DFT results

Formula  Space group  Case  Functional  Remark  Result  experiment
triclinic Mg2 Pb2 Se3 Te1 (010) surface  No. 1  10.4 Å thick  DFT-HSE06  doubtful: the cell's symmetry or starting geometry may have kept it from a lower structure  calculated bandgap energy 1.61 eV  -
chalcopyrite magnesium silicon arsenide  -  -  r²SCAN+SOC  -  calculated largest energy gap near the Fermi level 1.474 eV; calculated E_gap (HOMO-LUMO) 1.474 eV  band gap = 1.83 eV